{"compound": "Dy(SeO3)Cl", "space_group": "Pnma", "method": "r2SCAN", "E_f [eV per atom]": -2.2}
{"compound": "La5AgSe8", "space_group": "I-4", "method": "HSE06", "high-frequency dielectric constant ε∞": 8.16, "n": 2.86, "birefringence magnitude": 0.020, "R (below Eg)": 0.232, "electronic polarisability [Å³ per formula unit]": 61.8}
{"compound": "BaMnRhO6", "space_group": "P312", "system": "at 300 K", "method": "r2SCAN", "phonon frequency at which cumulative κ_lat reaches 50% of the total [cm⁻¹]": 67, "phonon frequency at which cumulative κ_lat reaches 90% of the total [cm⁻¹]": 274}
{"compound": "CuGaTeSe", "space_group": "R3m", "system": "holes in the valence band", "method": "r2SCAN+SOC", "remark": "The undoped crystal's own electrons and holes change the coefficient by 10 μV/K or more up to 10²⁰ per cm³ at 300 K, up to 10²¹ at 600 K and up to 10²¹ at 900 K, and the second set's often at heavier doping and lower temperature too. Those values, of which some even have their sign reversed, hang on the overlap, and on giving electrons and holes the same relaxation time. r2SCAN can close a real gap. HSE06 gives these bands no gap", "Seebeck coefficient S at T = 600 K and doping concentration 1e+18 cm⁻³ [μV K⁻¹]": -59, "Seebeck coefficient S at T = 600 K and doping concentration 1e+19 cm⁻³ [μV K⁻¹]": -59, "Seebeck coefficient S at T = 600 K and doping concentration 1e+20 cm⁻³ [μV K⁻¹]": -53, "Seebeck coefficient S at T = 600 K and doping concentration 1e+21 cm⁻³ [μV K⁻¹]": 20}
{"compound": "CsDyCdSe3", "space_group": "Cmcm", "system": "at 600 K", "method": "r2SCAN+rVV10", "lattice thermal conductivity [W/m-K]": 0.67, "κL (isotopically pure) [W/m-K]": 0.67, "lattice thermal conductivity at a crystallite size of 100 nm [W/m-K]": 0.59, "thermal diffusivity α (lattice only) [mm²/s]": 0.50, "heat capacity at constant volume (Cv) [MJ/(m³ K)]": 1.33, "heat-capacity-weighted anharmonic phonon linewidth as a percentage of frequency": 4.5}
{"compound": "O3-NaVS2", "space_group": "R-3m", "method": "r2SCAN", "remark": "may be too low, without LO-TO splitting", "maximum phonon wavenumber [cm⁻¹]": 368}
{"compound": "BaSrAs4", "space_group": "Pm", "method": "r2SCAN+rVV10", "average on-site force constant of Ba [N/m]": 78, "average on-site force constant of Sr [N/m]": 76, "average on-site force constant of As [N/m]": 100}
{"compound": "paramontroseite vanadium(IV) oxide", "method": "r2SCAN+U", "local magnetic moment on V [μ_B]": 0.88}
{"compound": "bixbyite thulia", "method": "r2SCAN", "electron Fröhlich coupling constant": 1.78, "e⁻ polaron binding energy [meV]": 131, "electron polaron mass [mₑ]": 0.66, "mean polar LO phonon energy [meV]": 71}
{"compound": "HfVO4F", "space_group": "C2/m", "system": "holes in the valence band", "method": "r2SCAN+SOC", "remark": "The holes are so heavy that they may hop rather than move in bands, which the calculation assumes", "Seebeck coefficient S at T = 900 K and doping concentration 1e+18 cm⁻³ [μV K⁻¹]": 816, "Seebeck coefficient S at T = 900 K and doping concentration 1e+19 cm⁻³ [μV K⁻¹]": 618, "Seebeck coefficient S at T = 900 K and doping concentration 1e+20 cm⁻³ [μV K⁻¹]": 419, "Seebeck coefficient S at T = 900 K and doping concentration 1e+21 cm⁻³ [μV K⁻¹]": 216}
{"compound": "Cu2PO4", "space_group": "P-1", "method": "PBEsol+U", "high-frequency dielectric constant ε∞": 4.24, "lattice contribution to the static dielectric constant": 7.88, "n": 2.06, "birefringence magnitude": 0.181, "R (below Eg)": 0.120, "electronic polarisability [Å³ per formula unit]": 10.1}
{"compound": "TaO(AsO4)", "space_group": "P4/n", "system": "at 300 K", "method": "r2SCAN", "lattice thermal conductivity [W/m-K]": 10, "κL (isotopically pure) [W/m-K]": 10, "lattice thermal conductivity at a crystallite size of 100 nm [W/m-K]": 6.7, "thermal diffusivity α (lattice only) [mm²/s]": 4.3, "heat capacity at constant volume (Cv) [MJ/(m³ K)]": 2.40, "heat-capacity-weighted anharmonic phonon linewidth as a percentage of frequency": 1.4}
{"compound": "Ca3Mg2Fe(CO3)6", "space_group": "P-1", "method": "r2SCAN+U", "average on-site force constant of Ca [N/m]": 123, "average on-site force constant of Mg [N/m]": 159, "average on-site force constant of Fe [N/m]": 159, "average on-site force constant of C [N/m]": 909, "average on-site force constant of O [N/m]": 401}
{"compound": "Ga2Te3 (digallium tritelluride)", "space_group": "Cc", "system": "at 300 K", "method": "r2SCAN+rVV10", "lattice thermal conductivity [W/m-K]": 3.2, "κL (isotopically pure) [W/m-K]": 3.3, "lattice thermal conductivity at a crystallite size of 100 nm [W/m-K]": 2.0, "thermal diffusivity α (lattice only) [mm²/s]": 2.5, "heat capacity at constant volume (Cv) [MJ/(m³ K)]": 1.28, "heat-capacity-weighted anharmonic phonon linewidth as a percentage of frequency": 1.1, "lab value": "Ga2Te3 (α, F-43m): thermal conductivity 0.47 W/(m K) (300 K)"}
{"compound": "Cu3PS4 (copper(I) tetrathiophosphate)", "space_group": "I-42m", "method": "r2SCAN", "volume per atom [A^3/atom]": 17, "lab value": "Cu3PS4 (Pmn21): volume 17.52 Å³/atom (diffraction)"}
{"compound": "Ba8Te4Se3S", "space_group": "R-3m", "system": "at 600 K", "method": "r2SCAN+rVV10", "phonon frequency at which cumulative κ_lat reaches 50% of the total [cm⁻¹]": 38, "phonon frequency at which cumulative κ_lat reaches 90% of the total [cm⁻¹]": 80}